First-principles data

PBEsol predicts that Nb₂MnVPt₄ (Cmmm) (remark: without LO-TO splitting) has a highest phonon wavenumber at q = 0 (without LO–TO splitting) of 257 cm-1. HSE06+BSE gives RbLiS (P4/nmm) an index of refraction n at a wavelength of 589 nm accounting for electron-hole attraction of 2.175. PET-MAD-S 1.6 (machine-learned potential) gives Hf₃GeO₈ (C2/m) an atomic volume of 11.7 Å3/atom. PBE0 gives BaAu₂O₄ (I4₁/a) (+2.4% axial strain along [001] at fixed cross-section) a computed lowest direct band-gap energy E_dir of 3.668 eV. r²SCAN predicts that Mg₃Cu₄Al (P4/mmm) has a room-temperature resistivity of 5.8 μΩ·cm. SevenNet-0 (machine-learned potential) gives AuAlO₂ (Pna2₁) (remark: without LO-TO splitting) a highest phonon wavenumber at q = 0 (without LO–TO splitting) of 847 cm-1. PET-OMat-S (machine-learned potential) predicts that ZnAu₂Al (P6₃/mmc) has an enthalpy of formation of -0.26 eV per atom. SevenNet-0+D3(BJ) (machine-learned potential) predicts that ThOHBr (R3̄m) has an atomic volume of 17.5 Å3/atom. LDA gives CaCu5-type SrPt₅ (remark: without LO-TO splitting) a highest phonon wavenumber at q = 0 (without LO–TO splitting) of 223 cm-1. HSE06 predicts that Ca₂Co₂BSi (Immm) ((100)-plane biaxial strain: -3%) (remark: without LO-TO splitting) has a highest phonon wavenumber at q = 0 (without LO–TO splitting) of 898 cm-1. PET-OMAD-S (machine-learned potential) gives Ba₂RhPd (R3m) (+2.25% axial strain along [11̄00] at fixed cross-section) a minimum optical phonon frequency ω_min at the Γ point (imaginary modes negative) of 45.61 cm-1. rev-vdW-DF2 gives Pt₇Cu (Fm3̄m) a near-Fermi-level density of states (DOS, window half-width ≈ 0.2 eV) of 1.241 states/eV per atom. PBEsol+DMFT predicts that Ni₂GaAl (P6₃/mmc) has a largest persistent d-electron local moment in the paramagnet of 0.024 μB, a largest equal-time local magnetic moment of any d shell of 0.969 μB and a quasiparticle mass renormalization of 1.209. SevenNet-l3i5 (machine-learned potential) gives Ni₅GeAs (P4/mmm) a B_0 of 163 GPa. r²SCAN predicts that NaAlZrO₄ (I4̄) has a hole eff. mass (directional harmonic avg.) of 3.429 m_e. HISS predicts that SnSi₃ (Cm) has a computed band gap of 1.06 eV. DD-r²SCANH predicts that ZnN₆ (P2₁/c) (uniaxial [010] strain of +1.5%) has a computed band gap of 6.60 eV. r²SCAN predicts that Ti₃MoSi₂ (Fmm2) (uniaxial [010] strain of +2%) has a near-Fermi-level density of states (DOS, window half-width ≈ 0.2 eV) of 0.749 states/eV per atom, a strain energy per atom of 5.498 meV per atom and a uniaxial stress (+ tensile, − compressive) of 5.608 GPa. HSE06 gives copper(I) tetrachloroaluminate (I4̄) a computed lowest direct band-gap energy E_dir of 4.686 eV. In experiments on CuAlCl4 (P-42c), the optical gap is 4.39 eV (powder, diffuse reflectance). AM05 predicts that Nb₂Ni₃Co (R3̄m) has a near-Fermi-level density of states (DOS, window half-width ≈ 0.2 eV) of 1.563 states/eV per atom. rev-vdW-DF2 predicts that Li2ZnSiSe2S2 (C2) has a CBM effective mass of 0.32 m_e. r²SCAN gives MgZn₂S₂Se (Imm2) (at the lattice parameters of CdZn₂S₂Se) a computed band gap of 2.50 eV. r²SCAN predicts that CsNaMoCl₆ (P312) (under biaxial strain of +2.4% in the (0001) plane, other dimensions fixed) has a minimum optical phonon frequency ω_min at the Γ point (imaginary modes negative) of 24.48 cm-1. PBEsol predicts that ZnLi3 (I4/mmm) has a crystal density of 2.247 g/cm3, a mean nearest-neighbour (NN) spacing of 2.785 Å, a unit-cell parameter a of 4.125 Å, a c of 7.486 Å and an average nearest-neighbor distance at the 12-coordinate Li site of 2.829 Å. r²SCAN+rVV10 gives LaHfNi (P4/nmm) an enthalpy of formation of -0.30 eV per atom. optB88-vdW predicts that La₂RuC (Immm) has a computed band gap of 0.00 eV. r²SCAN predicts that BaRu₂C₂ (I4/mmm) (at the lattice parameters of BaFe₂C₂) has a near-Fermi-level density of states (DOS, window half-width ≈ 0.2 eV) of 0.670 states/eV per atom. SevenNet-0 (machine-learned potential) gives Ta5Mo (P-3m1) an atomic volume of 17.8 Å3/atom. PBEsol predicts that Au3Zn2 (Immm) (on the lattice of Au3Cu2) (remark: without LO-TO splitting) has a highest phonon wavenumber at q = 0 (without LO–TO splitting) of 191 cm-1. r²SCAN predicts that Sc2GeTe (P63/mmc) (+3.6% uniaxial strain along [11-20]) has a computed band gap of 0.00 eV. rev-vdW-DF2 predicts that MgCd₂HgS₄ (I4̄2m) has a CBM effective mass of 0.14 m_e. r²SCAN predicts that C49 HfSi2 (Cmcm) (+1.5% biaxial strain in the (010) plane) has a unit-cell parameter a of 3.711 Å, a unit-cell edge length b of 14.42 Å, a c of 3.697 Å, a crystal density of 7.882 g/cm3, a mean nearest-neighbour (NN) spacing of 2.584 Å and a shortest center-to-vertex distance in the Hf coordination polyhedron of 2.721 Å. Experiment gives HfSi2 (Cmcm) a = 3.672, b = 14.57, c = 3.641 Å (diffraction, on the paper's own axes). Experiment gives unstrained HfSi2 (Cmcm) a density of 8.04 g/cm³.